Computed values

HSE06 gives Pb3ZnS4 [P4/mmm] (on the lattice of Pb3SnS4) a computed band gap of 1.03 eV. PBEsol gives SnZnCuBa [R3m] a bulk modulus of 47 GPa. WC predicts that Ta2Ti2GeSi [P4mm] has a density of states within about 0.2 eV of the Fermi level of 0.588 states/eV per atom. MS1 gives Zn3CaBa2O3S3 [R3] ((0001) in-plane biaxial strain of -4.5%, no out-of-plane cell relaxation) an energy relative to the unstrained cell of 43.05 meV/atom and a mean in-plane stress, positive in tension of -8.648 GPa. r²SCAN gives Ga4Al2As3Sb3 [P3m1] an energy of formation of -0.35 eV per atom. r²SCAN gives CsK2Cl3 [P-3m1] a static permittivity of 5.1. PBEsol predicts that Sn5Mg [P-62m] (uniaxial ε_[0001] = +2.25%, ε⊥ = 0) has a mean distance to the nearest neighbour of 3.257 Å and a longest distance from Sn to its first shell of neighbours of 3.367 Å. r²SCAN predicts that KBrCl2 [P6_3/mmc] (constrained to the RbBrCl2 lattice) has a static permittivity of 7.3. HSE06 predicts that Hg2MgS3 [Cc] (uniaxial ε_[010] = +3.6%, ε⊥ = 0) has a computed band gap of 1.49 eV. HSE06 gives AlAuZr [P-6m2] an elastic Debye temperature of 349.9 K. HISS gives BiK3F6 [R3] a computed band gap of 6.91 eV. evGW0@r2SCAN predicts that KGeO2H [Cmcm] has a computed smallest direct gap of 7.015 eV. PBEsol gives AlGa3InN5 [R3m] a mean electron mass of 0.14 electron masses. SevenNet-0 (machine-learned potential) gives NiCo2Mo3 [P-6m2] a shear modulus (Hill average) of 31.86 GPa, a Young's modulus (Hill average) of 91.79 GPa, an elastic constant C11 of 274.1 GPa, an elastic constant C12 of 251.9 GPa, an elastic constant C13 of 216.5 GPa and an elastic constant C33 of 418.6 GPa. In experiments on unstrained BiO2 (C2/c), the volume is 13.98 Å³/atom (diffraction). PBEsol predicts that dibismuth tetroxide [C2/c] ([001] axis strained uniaxially by +1%) has a volume of 14.2 Å³ per atom. WC gives Hf3ZrSn2 [P-4m2] (-1.5% biaxial strain in the (001) plane) a density of states within about 0.2 eV of the Fermi level of 0.676 states/eV per atom.